First-principles data

MoWS₄, two-dimensional crystal, +2.25% in-plane biaxial strain; PET-OMat-S (machine-learned potential); total energy per atom referenced to zero strain 13.95 meV per atom; mean in-plane stress (σ_xx + σ_yy)/2 (negative in compression) 3.292 N/m
α-stannous oxide (P4/nmm); r2SCAN+D3(BJ) (remark: without LO-TO splitting); highest Γ-point phonon frequency 479 1/cm
MoSSe, two-dimensional crystal, +2.4% in-plane biaxial strain; GFN1-xTB (tight binding); lowest zone-centre optic mode frequency (negative when imaginary) 92.54 1/cm
GeSiO₄ (F4̄3m); DFT-PBE (remark: doubtful); reciprocal of the direction-averaged inverse hole effective mass 1.736 m₀
anatase titania, -1.5% equibiaxial strain in (001); CHGNet 0.3.0 (machine-learned potential); cell volume per atom 11.7 Å³/atom [experiment: unstrained TiO2 (I41/amd): volume 12.01 Å³/atom (diffraction)]
Hf₃Zr₂Ba₂O₁₂ (R3̄); PET-OMat-S (machine-learned potential); bulk modulus K 122 GPa
Cd₂MgTe₃ (P3m1), +1.2% strain applied along the [112̄0] axis; DFT-PBEsol; a-axis lattice constant 4.579 angstrom; lattice parameter c 22.32 angstrom; mass density 5.135 g/cm³; avg. NN distance r_NN 2.801 angstrom; shortest Mg nearest-neighbour distance 2.790 angstrom; maximum first-shell bond length around magnesium 2.796 angstrom
delafossite CuLaO₂ (R3̄m); DFT-PBEsol; cell volume per atom 17.8 Å³/atom [experiment: volume 18.10 Å³/atom (diffraction)]